orthorhombic SrSnO3 (Pnma), (001) surface, 5.8 Å film / PBE+D3 (remark: doubtful: it includes the strain energy of another functional's geometry) / E$_{surf}$ 1.14 J m-2
CsRbI$_2$, (11$\bar{2}$0) slab, about 11 Å thick ({110} on the underlying cubic axes), with Tl for the outermost Rb / revPBE+D3(BJ) / calculated band gap 3.57 eV
rock-salt ScSb / DFT-PBE / formation enthalpy -0.95 eV per atom; vs measured: formation enthalpy = -224 kJ/mol (298 K, direct synthesis calorimetry)
tetragonal Ta$_5$As$_4$ (I4/m), (110) surface, 6.9 Å film / DFT-PBEsol / electron work function 4.02 eV
trigonal InGaSb$_2$ (P3m1), (11$\bar{2}$0) surface, 4.5 Å film / DFT-PBE / calculated band gap 1.29 eV; vs measured: bulk Ga0.5In0.5Sb (alloy, F-43m): band gap = 0.43 eV
tetragonal Co$_2$NiAl (I4/mmm), (100) surface, 3.6 Å film / DFT-PBE / E$_{surf}$ 2.10 J m-2
cubic Laves phase NbCr$_2$, Mo$_\text{Nb}$, 1 in 8 / DFT-PBEsol / substitution energy 0.50 eV
rhombohedral BiI$_3$ (R$\bar{3}$), nanosheet, 1 layer / PBE+D3(BJ) / calculated direct gap E$_g$,dir 2.678 eV; vs measured: bulk BiI3 (R-3): smallest direct gap = 1.96 eV (single crystal, spectroscopic ellipsometry)
3R-TaS$_2$ / DFT (LDA) / near-Fermi-level density of states (DOS, window half-width ≈ 0.2 eV) 0.725 states/eV per atom / average v$_F$ 2.869 10⁵ m/s
hexagonal WSeTe (P6$_3$mc), nanosheet, 2 layers / HSE06@PBE (remark: doubtful) / CBM depth below vacuum 2.91 eV
monoclinic Ba$_2$Bi$_2$O$_2$Se$_3$ (C2/m), S$_\text{Se}$ (6-fold site), 1 in 9 / DFT-PBE (remark: doubtful: it includes the strain energy of another functional's geometry) / substitution energy 0.04 eV
chalcopyrite MgSiN$_2$ (I$\bar{4}$2d), (110) surface, 8.2 Å film / DFT-PBEsol / CBM depth below vacuum 2.82 eV
monoclinic Al$_4$As$_2$PSb (Pm), neutral V$_\text{As}$ (site 1 of 2), 32-atom cell / DFT-PBE / cell spin magnetic moment 0.924 μB / maximum atom-resolved spin moment 0.044 μB
Pd, (110) surface, 6.9 Å film / PBE+rVV10L (remark: doubtful: the average over energy may be far from the value at the Fermi level itself, and can even change the other way) / near-Fermi-level density of states (DOS, window half-width ≈ 0.2 eV) 2.247 states/eV per atom
rhombohedral FePd (R$\bar{3}$m), (11$\bar{2}$0) surface, 5.3 Å film / DFT-PBEsol / near-Fermi-level density of states (DOS, window half-width ≈ 0.2 eV) 0.857 states/eV per atom / spin polarisation near the Fermi level -68.04 %
rhombohedral Zn$_2$SnGeO$_6$ (R3), neutral V$_\text{Zn}$ (site 2 of 2), 40-atom cell / DFT-PBEsol / average outward displacement of the defect's nearest neighbors 0.113 Å / maximum change in position of a host atom 0.192 Å
tetragonal CuSe (P4/nmm), nanosheet, 1 layer / PBE+D3(BJ) / nearest-neighbor distance averaged over all atoms 2.436 Å / height difference Δz between the highest and lowest atoms 3.274 Å / unit-cell edge length a 3.608 Å
Na3HF2 (C2/m), (001) surface, 6.3 Å film / HSE06@PBE / CBM depth below vacuum 0.70 eV
Si2CGe (P-4m2), neutral Ge vacancy, 32-atom cell / DFT-PBE / near-Fermi-level density of states (DOS, window half-width ≈ 0.4 eV) 0.159 states/eV per atom
trigonal TaWS$_2$Se$_2$ (P3m1) / PBE+D3(BJ) (remark: doubtful) / near-Fermi-level density of states (DOS, window half-width ≈ 0.4 eV) 0.346 states/eV per atom
double perovskite Ba2NiMoO6 (Fm-3m) / DFT-PBEsol / calculated widest gap in the density of states around E$_F$ 0.897 eV / calculated electronic gap between occupied and empty levels 0.897 eV
tetragonal HfZrGeSnO$_8$ (I$\bar{4}$) / AM05 / calculated widest gap in the density of states around E$_F$ 3.483 eV / calculated electronic gap between occupied and empty levels 3.483 eV
columbite TiO$_2$, (100) surface, 4.5 Å film / DFT-PBEsol / valence band maximum below the vacuum level 7.89 eV; vs measured: TiO2 (anatase, I41/amd): ionisation energy = 7.3 eV (valence band maximum relative to vacuum)
tetragonal Pt$_5$CdAs (P4/mmm), Si$_\text{As}$, 1 in 4 / PET-OMAD-S (machine-learned potential) / substitution energy -1.46 eV
rhombohedral YbTlSSe (R3m), neutral Yb$_\text{Tl}$, 28-atom cell, from the pure elements / MACE-MPA-0 (machine-learned potential) (remark: doubtful: it relaxed to a cell whose proportions differ from the given one's by over 8%) / formation enthalpy -4.11 eV
rutile-type IrO$_2$, neutral H$_\text{i}$, 24-atom cell, O-rich / DFT-r2SCAN (remark: doubtful: it includes the strain energy of another functional's geometry) / formation enthalpy 0.16 eV
monoclinic Te$_8$S (C2) / HSE06@PBE / calculated direct gap E$_g$,dir 0.542 eV
FeCo2Ni2 (I4/mmm), (110) surface, 3.5 Å film / PET-OMat-S (machine-learned potential) / E$_{surf}$ 2.40 J m-2
tetragonal BaCaTi$_2$O$_6$ (P4mm), neutral V$_\text{O}$ (site 3 of 4), 30-atom cell / DFT-PBE (remark: doubtful) / cell spin magnetic moment 0.161 μB / maximum atom-resolved spin moment 0.064 μB
MgCd2Se3 (P3m1), P substituting for Se (next to 4 Cd), 1 in 12 / DFT-PBE (remark: doubtful: the moment doesn't fit the electron count, so bands are partly filled on this k-mesh) / calculated widest gap in the density of states around E$_F$ 0.820 eV / calculated electronic gap between occupied and empty levels 0.000 eV
trigonal GeC$_5$ (P3m1), (11$\bar{2}$0) surface, 5.5 Å film / rev-vdW-DF2 / CBM depth below vacuum 5.05 eV
alpha-PbO2-type GeO$_2$ / PBEsol+D3(BJ) (remark: doubtful: it includes the strain energy of another functional's geometry) / formation enthalpy -1.81 eV per atom; vs measured: GeO2 (phase not stated): formation enthalpy = -580 kJ/mol (298 K)